Computed values

When rhombohedral HfTeH2 [R3m] is calculated with TPSS, the volume is 13.7 Å³/atom. When Y2Pt3Cu [R-3m] is calculated with MACE-MPA-0 (machine-learned potential) (remark: without LO-TO splitting), the top optical phonon is 243 cm-1. When monoclinic YSc3O8 [Cm] (under biaxial strain of -0.8% in the (010) plane) is calculated with hybrid DFT (HSE06), the theoretical smallest direct gap is 5.593 eV. When rhombohedral NaRb2TlF6 [R-3] ((0001) biaxial strain, ε∥ = -2.25%, ε⊥ = 0) is calculated with TM, the energy relative to the unstrained cell is 7.673 meV/atom and the mean in-plane stress, positive in tension is -2.636 GPa. When Cs2WO2S2 [C2/c] (-2.25% biaxial strain in the (001) plane, other dimensions held) is calculated with DFT (r2SCAN), the mean distance to the nearest neighbour is 2.253 Å, the shortest distance from W to its first shell of neighbours is 1.758 Å and the longest distance from W to its first shell of neighbours is 1.758 Å. We ran optB88-vdW on cubic barium difluoride (under biaxial strain of +1.6% in the (110) plane) and found that its energy relative to the unstrained cell is 2.528 meV/atom and its mean in-plane stress, positive in tension is 1.467 GPa. We ran vdW-DF3-opt2 on Mg2PtSn [P4/mmm] and found that its volume is 19.4 Å³/atom. When orthorhombic InAlO3 [Cmc21] is calculated with SevenNet-l3i5+D3(BJ) (machine-learned potential), the bulk modulus is 64 GPa. When cooperite (platinous sulfide) (under uniaxial strain of -1% in the [100] direction) is calculated with DFT-PBEsol, the energy relative to the unstrained cell is 0.870 meV/atom and the uniaxial stress, positive in tension is -1.519 GPa. We ran DFT (LDA) on Heusler ZrRu2Sn (under biaxial strain of -0.5% in the (001) plane) and found that its density of states within about 0.2 eV of the Fermi level is 0.116 states/eV per atom. We ran PET-MAD-S 1.6 (machine-learned potential) on orthorhombic TiSiO4 (titanium orthosilicate) [Cmmm] (+1.5% [010]/[001] shear strain) and found that its mean lattice thermal conductivity at 300 K is 22.88 W/(m K) and its mean lattice thermal conductivity at 300 K with a single isotope of each element is 23.06 W/(m K). When trigonal Li3ScBi2 [P-3m1] is calculated with PET-OMat-S (machine-learned potential), the energy of formation is -0.56 eV/atom. In experiments on MgZn2O3 (alloy, P63mc), the band gap is 3.99 eV (film, optical transmission). We ran DFT (r2SCAN) on trigonal MgZn2O3 [P3m1] (under biaxial strain of +3% in the (0001) plane) and found that its theoretical smallest direct gap is 1.697 eV. When cubic CrSe2 (chromium diselenide) [Pa-3] is calculated with r2SCAN+rVV10, the density of states within about 0.4 eV of the Fermi level is 0.353 states/eV per atom, the spin polarisation near the Fermi level is 36.35 % and the largest spin moment on one atom is 2.805 μB. We ran rVV10 on Sc3AgGa2 [P4/mmm] (remark: doubtful: it includes the strain energy of another functional's geometry) and found that its energy of formation is -0.47 eV/atom. When orthorhombic ordered Rb0.6Na0.4I [Immm] is calculated with hybrid DFT (HSE06), the volume is 42.6 Å³/atom.